DFT results

Compound	Symmetry	experiment	Method	Volume [A^3/atom]
CuAlO$_2$	P6$_3$/mmc	CuAlO2 (R-3m): volume 10.04 Å³/atom (diffraction)	r2SCAN+U	9.9
K$_3$TaNb$_2$(BO$_3$)$_6$	P$\bar{1}$	-	DFT-r2SCAN	12.5
GaSCl	Pnnm	-	HSE06+D3	23.3
pyrite-type PbO$_2$	-	PbO2 (P42/mnm): volume 13.88 Å³/atom (diffraction)	DFT-r2SCAN	12.9
LiIn3GaP3TeS	Imm2	-	r2SCAN+rVV10	24.9
Ba$_3$Cu$_2$O$_5$	Cmcm	-	r2SCAN+U	16.9
chalcopyrite ZnSiP$_2$	-	-	DFT-r2SCAN	18.9
Ca$_2$FeH$_6$	Fm$\bar{3}$m	-	DFT-r2SCAN	9.5
MgIn$_2$P$_4$	I$\bar{4}$2d	-	r2SCAN+rVV10	24.2
ZnCo$_3$Te$_4$	P$\bar{4}$3m	-	DFT-r2SCAN	27.0
DyAgSe$_2$	I4$_1$md	-	r2SCAN+rVV10	24.1
NaLiMgTe$_2$	P3m1	-	r2SCAN+rVV10	27.7